formula	symmetry	functional	G [GPa]	tensile modulus [GPa]	expt.
Rh2O3(II)-type Fe2O3	Pbcn	r2SCAN+U	96	250	Fe2O3 (hematite, R-3c): shear modulus 91 GPa (298 K, isotropic average), Young's modulus 200 GPa (approximate)
iron rhodium boride (FeRh6B3)	Cm, #8	DFT-r2SCAN	66	182	-
ZnBe3Te4	P-43m	r2SCAN+rVV10	37	91	-
CeCu4Al	Cmmm	DFT-PBEsol	55	143	-
Th3AsN3	R3m	r2SCAN+rVV10	58	153	-
orthorhombic SZO	Pnma, #62	r2SCAN+rVV10	90	229	Young's modulus 169.5 GPa (perovskite, ceramic, pressureless sintered, nanoindentation)
brucite magnesium dihydroxide	P-3m1, #164	r2SCAN+rVV10	46	109	shear modulus 35.8 GPa (Brillouin elastic constants)
hafnium dodecaboride (HfB12)	Fm-3m, #225	DFT-r2SCAN	215	497	-
mercury cadmium telluride (HgCd3Te4)	P-4m2, #115	DFT-PBEsol	14	38	-
Ca16PdSi7O32	Cm	DFT-r2SCAN	49	125	-
GdPd2Si2	I4/mmm	DFT-r2SCAN	60	158	-
La-Au-Bi compound LaAuBi2	P4/nmm, #129	r2SCAN+rVV10	25	67	-
UPtGa5	P4/mmm	DFT-r2SCAN	65	161	-
α-lithium praseodymium tungstate	-	DFT-r2SCAN	41	105	-
NbCrAl	Amm2	DFT (LDA)	91	236	-
Ti3N2	C2/m	DFT-r2SCAN	116	295	-